We ran PBEsol on Ga4P3As (Amm2) (+2.25% uniaxial strain along [100], other dimensions held) and found that its total energy per atom referenced to zero strain is 4.937 meV/atom and its uniaxial stress (+ tensile, − compressive) is 3.325 GPa.
We ran PBEsol on Sn<sub>2</sub>SbBr (P-6m2) and found that its theoretical density is 5.920 g/cm3, its mean nearest-neighbour distance is 3.097 Å, its lattice parameter a is 4.259 Å, its c-axis lattice parameter is 7.839 Å and its average Br-site bond length (6 nearest neighbors) is 3.247 Å.
When YGaN2 (P3m1) is calculated with HSE06, the computed band gap E<sub>g</sub> is 1.95 eV.
When ZrTiH2 (Pmm2) is calculated with TPSS, the density of electronic states g(E) within roughly 0.4 eV on either side of the Fermi level is 0.618 states/eV per atom.
We ran r2SCAN on LaSc<sub>2</sub>S<sub>4</sub>Cl (P4/mmm) and found that its m<sub>h</sub>* (harmonic average over directions) is 0.625 m₀, its shear modulus (VRH average) is 17.55 GPa, its polycrystalline Young's modulus (Hill) is 47.91 GPa, its single-crystal elastic constant C11 is 96.37 GPa and its single-crystal elastic constant C12 is 62.90 GPa.
Experiment gives unstrained SrSn2As2 (R-3m) a volume of 27.27 Å³/atom (diffraction). When SrSn<sub>2</sub>As<sub>2</sub> (R-3m) ((0001)-plane biaxial strain: -0.8%) is calculated with PBEsol, the cell volume per atom is 26.9 Å^3/atom.
We ran PET-MAD-S 1.6 (machine-learned potential) on rock-salt tantalum carbide (+2% [111] uniaxial strain) and found that its total energy per atom referenced to zero strain is 3.224 meV/atom and its uniaxial stress (+ tensile, − compressive) is 4.812 GPa.
When ordered TiVSi<sub>1.5</sub>Ge<sub>0.5</sub> (Pm) (-1.2% [100] uniaxial strain) is calculated with PW91, the computed band gap E<sub>g</sub> is 0.00 eV.
When ScSiGeNbO8 (I-4m2) is calculated with PBEsol, the cell volume per atom is 10.8 Å^3/atom.
We ran PBEsol on Co3Ni4Cu3 (P3m1) (+2% biaxial strain in the (0001) plane) and found that its cell volume per atom is 11.0 Å^3/atom.
We ran PBE on ordered Mo<sub>0.5</sub>W<sub>0.5</sub>N (P-3m1) and found that its density of electronic states g(E) within roughly 0.4 eV on either side of the Fermi level is 0.460 states/eV per atom and its total energy with respect to the P-6m2 configuration with 12% unlike-atom pairs is 0.238 meV/atom.
When Pd3In2CuSn2 (Pmm2) is calculated with MACE-MPA-0 (machine-learned potential) (remark: doubtful: it relaxed to a cell whose proportions differ from the given one's by over 8%), the formation energy from the elements is -0.23 eV per atom.
When lanthanum yttrium oxide (P3m1) (+0.75% [0001] uniaxial strain) is calculated with PBEsol, the mean lateral strain ε<sub>lat</sub> is -0.180 %.
When W<sub>2</sub>Ta<sub>3</sub> (Fmmm) is calculated with rev-vdW-DF2, the computed band gap E<sub>g</sub> is 0.00 eV.
In the lab, WO3 (hexagonal, P6/mmm) shows a band gap of 2.74 eV (nanostructure, UV-vis diffuse reflectance). We ran PBEsol on hexagonal tungsten trioxide (P6/mmm) (+2% [1-100] uniaxial strain) and found that its computed band gap E<sub>g</sub> is 0.55 eV.
When IrCo (R-3m) (-1.2% [0001] uniaxial strain) is calculated with PBEsol, the mean lateral strain ε<sub>lat</sub> is 0.217 %.
When a sheet of HgZnCl4 (on the lattice of HgZnBr4) is calculated with HSE06@PBE, the computed band gap E<sub>g</sub> is 3.88 eV.
Experiment gives unstrained SrRuO3 (orthorhombic perovskite, Pnma) a density of 6518 kg/m³. We ran PBEsol on SrRuO3 (Imma) (-1.5% biaxial strain in the (001) plane) and found that its lattice parameter a is 5.404 Å, its b lattice parameter is 7.660 Å, its c-axis lattice parameter is 5.663 Å, its theoretical density is 6.706 g/cm3, its mean nearest-neighbour distance is 2.063 Å and its minimum first-shell coordination distance d<sub>min</sub> of Sr is 2.444 Å.
When ZrSi<sub>7</sub>C<sub>4</sub>Ge<sub>4</sub> (P3m1) is calculated with PET-OMAD-S (machine-learned potential) (remark: without LO-TO splitting), the highest Γ-point phonon frequency is 753 cm⁻¹.
In experiments on Bi (rhombohedral, R-3m) at ambient pressure, the highest zone-centre phonon is 90 cm⁻¹ (single crystal, 300 K, Raman scattering). We ran PET-OMat-S (machine-learned potential) on bismuth (P4/nmm) (external pressure of 4.5 GPa) (remark: without LO-TO splitting) and found that its highest Γ-point phonon frequency is 65 cm⁻¹.
We ran r2SCAN on ZrTi<sub>2</sub>VSi<sub>4</sub> (Pmm2) (external pressure of 16 GPa) and found that its cell volume per atom is 13.5 Å^3/atom.
Experimentally, Co2TlS2 (I4/mmm) has a volume of 18.13 Å³/atom (diffraction). When ThCr2Si2-type Co<sub>2</sub>TlS<sub>2</sub> is calculated with PBE, the cell volume per atom is 18.2 Å^3/atom.
We ran PBEsol on MgGeCS (Pmm2) and found that its shear modulus (VRH average) is 41.36 GPa, its polycrystalline Young's modulus (Hill) is 108.2 GPa, its isotropic Poisson ratio (VRH) is 0.308, its isotropic aggregate V<sub>P</sub> is 6.526 km/s and its isotropic aggregate V<sub>S</sub> is 3.439 km/s.
When NiMo<sub>2</sub> (I4/mmm) (at the lattice parameters of TiMo<sub>2</sub>) is calculated with LDA, the computed band gap E<sub>g</sub> is 0.00 eV.
We ran rVV10 on SnBiSbSe4 (R3m) and found that its minimum optical phonon frequency ω<sub>min</sub> at the Γ point (imaginary modes negative) is 30.95 cm⁻¹.
When PbCd<sub>5</sub>S<sub>2</sub>Se<sub>4</sub> (Cm) (+0.75% [010] uniaxial strain) is calculated with r2SCAN (remark: doubtful), the m<sub>h</sub>* (harmonic average over directions) is 0.940 m₀.
We ran LDA on CdSn3S2Se2 (R-3m) (-1% biaxial strain in the (0001) plane) and found that its relative change in the (0001) interplanar spacing is 1.205 %.
We ran TPSS on Hf3Si3N8 (R3) and found that its cell volume per atom is 11.7 Å^3/atom.
We ran PBE on ordered NiGe<sub>0.25</sub>Si<sub>0.75</sub> (P2<sub>1</sub>) (external pressure of 10 GPa) and found that its lattice parameter a is 6.329 Å, its b lattice parameter is 4.494 Å, its c-axis lattice parameter is 6.383 Å, its theoretical density is 7.164 g/cm3, its mean nearest-neighbour distance is 2.352 Å and its average Ni-site bond length (13 nearest neighbors) is 2.575 Å.
When ordered W<sub>0.5</sub>Mo<sub>0.5</sub>SSe (P-6m2) ((0001)-plane biaxial strain: -3.6%) is calculated with GFN1-xTB (tight binding) (remark: doubtful: it relaxed to a cell whose proportions differ from the given one's by over 8%), the total energy per atom referenced to zero strain is 30.33 meV/atom and the half-trace of the in-plane stress tensor (compression negative) is -7.938 GPa.
When titanium disulfide (P-3m1) ((0001)-plane biaxial strain: +1%) is calculated with PBEsol (remark: doubtful), the density of electronic states g(E) within roughly 0.2 eV on either side of the Fermi level is 0.180 states/eV per atom.
As measured, InN (P63mc) has a volume of 15.39 Å³/atom (diffraction). When wurtzite indium nitride (P6<sub>3</sub>mc) is calculated with TPSS, the cell volume per atom is 16.0 Å^3/atom.